DFT results

PBE predicts that GeNi2Si3Ti2 (Pm) (uniaxial [100] strain of -1%) has an electronic DOS in a window of about ±0.2 eV centered on the Fermi energy of 0.626 states/eV per atom, an energy relative to the unstrained structure of 0.818 meV atom⁻¹ and a uniaxial stress σ (positive in tension) of -1.577 GPa.
PBEsol predicts that B2NP (P3m1) (-0.5% uniaxial strain along [1-100]) has an energy relative to the unstrained structure of 0.322 meV atom⁻¹ and a uniaxial stress σ (positive in tension) of -2.283 GPa.
SevenNet-0 (machine-learned potential) gives C5Si3Ti2 (P3m1) a shear modulus (VRH average) of 59.86 GPa, an E_Hill of 164.1 GPa, an elastic constant C11 of 322.6 GPa, an elastic constant C12 of 148.4 GPa, an elastic constant C13 of 144.5 GPa and an elastic constant C33 of 383.4 GPa.
LDA (VWN) gives intermetallic PdNi3 (P4/mmm) (uniaxial [110] strain of -3.6%) a magnetization M of 0.54 Bohr magnetons per atom. Experimentally, unstrained Ni0.75Pd0.25 (alloy, Fm-3m) has a saturation moment per atom of 0.59 μB.
r²SCAN+rVV10 predicts that GeO4Sn2Zn (P4/nmm) has a direction-averaged hole mass m_h (harmonic mean) of 1.031 m_e.
PET-OMat-S (machine-learned potential) predicts that TiCr2Ge6 (titanium chromium germanide) (C222) (biaxially strained by -3% in the (001) plane) has a volume of 14.2 A^3/atom.
PBE predicts that RbNbF3 (rubidium niobium fluoride) (Pm-3m) (pressurized to 4 GPa) has a calculated energy gap of 0.00 eV.
PET-OMat-S (machine-learned potential) predicts that Tl4GaAlSb6 (thallium gallium aluminum antimonide) (Pm) has a ΔE_f of 0.06 eV/atom.
MACE-MPA-0+D3(BJ) (machine-learned potential) predicts that β-quartz O2Si has a volume of 13.8 A^3/atom. As measured, it has a volume of 13.23 Å³/atom (diffraction).
PBEsol gives SnPtTe4 (P2/m) (+2.4% uniaxial strain along [010]) a calculated energy gap of 0.00 eV.
PBE predicts that Al3AsPSb (P3m1) (pressurized to 6 GPa) has a calculated lowest direct bandgap of 0.763 eV.
PW91 predicts that In2MgPb (P63/mmc) (remark: doubtful: it includes the strain energy of another functional's geometry) has a ΔE_f of 0.06 eV/atom.
r2SCAN gives Ni3TeO6 (R3) (-3% biaxial strain in the (0001) plane) an effective mass of electrons of 0.41 m_e.
PBEsol predicts that Hg2MgSeTe2 (Imm2) has a volumetric mass density of 6.600 g/cc, a mean distance to the closest neighbouring atom of 2.713 angstrom, a cell parameter a of 4.516 angstrom, a b-axis lattice constant of 4.521 angstrom, a c of 18.72 angstrom and a mean Mg-site bond distance (CN = 4) of 2.688 angstrom.
PBEsol gives MnFeGe (manganese iron germanide) (P6_3/mmc) (biaxially strained by +0.5% in the (0001) plane) an electronic DOS in a window of about ±0.2 eV centered on the Fermi energy of 0.815 states/eV per atom, a spin polarisation near the Fermi level of -0.42 %, a largest single-site spin moment (m_max) of 2.235 μ_B, an energy relative to the unstrained structure of 0.959 meV atom⁻¹ and a mean biaxial stress (tension positive) of 2.533 GPa.
r2SCAN gives Ge2HfO6Ti (P4/mmm) (remark: doubtful) a direction-averaged hole mass m_h (harmonic mean) of 1.551 m_e.
PBE predicts that intermetallic CoAu5Cu4 (Imma) has a ΔE_f of 0.04 eV/atom.
LDA predicts that InCrBr3 (P21/c) (-1.5% biaxial strain in the (001) plane) has a largest single-site spin moment (m_max) of 4.055 μ_B.
PET-OMat-S (machine-learned potential) predicts that TaNbI8 (tantalum niobium iodide) (P422) (remark: doubtful: it relaxed to a cell whose proportions differ from the given one's by over 8%; without LO-TO splitting) has a highest Γ-point phonon frequency of 185 cm-1.
PET-OMAD-S (machine-learned potential) predicts that face-centered cubic Cu ((110) biaxial strain, ε_∥ = +3%, ε_⊥ = 0) has an energy relative to the unstrained structure of 20.21 meV atom⁻¹ and a mean biaxial stress (tension positive) of 8.816 GPa.
vdW-DF-C09 predicts that O6SbSr2V (Pm) has a magnetization M of 0.07 Bohr magnetons per atom.
PET-OMAD-S (machine-learned potential) predicts that As2B5P3 (R3m) has a volume of 12.4 A^3/atom.
rev-vdW-DF2 gives AlAs2B (C2/m) an electronic DOS in a window of about ±0.2 eV centered on the Fermi energy of 0.103 states/eV per atom.
PBE predicts that TiV3O8 (titanium vanadium oxide) (Cmmm) has an electronic DOS in a window of about ±0.4 eV centered on the Fermi energy of 0.480 states/eV per atom, a spin polarisation near the Fermi level of 89.03 % and a largest single-site spin moment (m_max) of 1.020 μ_B.
PBEsol predicts that 4H-SZn (biaxially strained by +0.8% in the (0001) plane) has an energy relative to the unstrained structure of 1.043 meV atom⁻¹ and a mean biaxial stress (tension positive) of 1.238 GPa.
PBE+U gives AgMnF4 (Pbcn) a ΔE_f of -2.29 eV/atom.
PBE gives N2NbSY (P-6m2) (uniaxial [0001] strain of +0.5%) a volume of 15.1 A^3/atom.
rVV10 predicts that Se4Ta3Te4W (P3m1) (uniaxial [0001] strain of +1%) has a volume of 25.4 A^3/atom.
rSCAN predicts that Ge2HfSi2Ta (C2) has a calculated energy gap of 0.00 eV.
PET-OMAD-S (machine-learned potential) predicts that Sr4Cd4Pb3Te3 (Cm) (-4.5% biaxial strain in the (001) plane) has a volume of 30.3 A^3/atom.
HSE06@PBE gives Bi6SeTe5 (P3m1) (uniaxial [1-100] strain of +1%) (remark: doubtful: the k-points may have missed a band edge, or a crossing of bands) a calculated energy gap of 0.15 eV.
PET-OMat-S (machine-learned potential) gives Co4B3 (C2/c) (-0.5% uniaxial strain along [100]) an energy relative to the unstrained structure of 0.227 meV atom⁻¹ and a uniaxial stress σ (positive in tension) of -1.771 GPa.